DFT results

## Sb2O3 (P2_1/c, #14)
GW (G₀W₀@HSE06) results
theoretical min. direct gap: 3.939 eV
experimental value: Sb2O3 (orthorhombic, Pccn): optical gap 3.3 eV

## SrVNO2 (P4mm, #99)
r2SCAN results
remark: doubtful
conduction-band effective mass: 0.65 m₀

## ordered Mg0.2Zn0.8O (R-3m, #166)
LDA results
remark: doubtful
direction-averaged hole mass m_h (harmonic mean): 1.053 m₀

## cubic antiperovskite Ca3SnO
AM05+SOC results
remark: doubtful
lowest zone-center optical phonon frequency (negative if imaginary): 115.1 cm⁻¹

## copper zinc aluminum silicide Cu2Zn4AlSi (P-6m2, #187)
PBEsol results
density of states N(E) averaged over approximately E_F ± 0.2 eV: 0.291 states/eV per atom

## ordered Mg0.5Zn0.5O (P4/nmm, #129)
HLE17 results
theoretical energy gap: 3.29 eV
experimental value: Mg0.5Zn0.5O (alloy): band gap 4.5 eV (film)

## LaZn intermetallic (Imma, #74)
optB88-vdW results
volume: 26.2 Å^3/atom
experimental value: LaZn (Pm-3m): volume 26.37 Å³/atom (diffraction)

## La6P2SeS3 (C2)
r2SCAN results
theoretical energy gap: 0.00 eV